DFT results

LaRu4B4 [P42/n]
functional: r2SCAN
mean atomic volume: 13 Å^3/atom
measured: volume 12.68 Å³/atom (diffraction)

CsNbF6 (cesium hexafluoroniobate) [Fm-3m]
functional: GW (G0W0 from r²SCAN)
calculated bandgap energy: 10.7 eV

VAsO4 [P21212]
functional: r²SCAN+U
theoretical density: 5.48 g/cm3

V2Li7O2Br9 [Immm]
functional: r²SCAN+U+rVV10
mean atomic volume: 19 Å^3/atom